Computed values

compound; space group; functional; result
monoclinic VBN2; C2/m; r²SCAN; cell volume per atom 9.9 Å^3/atom
Sc3TiFe2Si4; Cm; r²SCAN; E_f -0.69 eV atom⁻¹
tetragonal Ti2MnFeCo4; P4/mmm; r²SCAN; cell volume per atom 12.4 Å^3/atom
NbI3; C2/m; r2SCAN+rVV10; "largest atomic magnetic moment 1.14 μB; spontaneous magnetization 0.00 T; ferromagnetic stabilization energy relative to the lowest competing magnetic order -46 meV per magnetic atom"
tetragonal Ti2OsIr; P4/mmm; r²SCAN; E_f -0.84 eV atom⁻¹
tetragonal Mn3Fe2O2F8; P-421m; r²SCAN; "largest atomic magnetic moment 4.19 μB; spontaneous magnetization 0.00 T; ferromagnetic stabilization energy relative to the lowest competing magnetic order -127 meV per magnetic atom"
rhombohedral La2Al3I12Br3; R32; r²SCAN; E_f -1.27 eV atom⁻¹
BaEu2HfO6; C2/m; the Hubbard-I limit (on PBEsol, with multiplets scaled to measurement); "energy to transfer an electron from the filled bands into the 4f shell 3.1 eV; rare-earth valence (Hubbard-I) 3"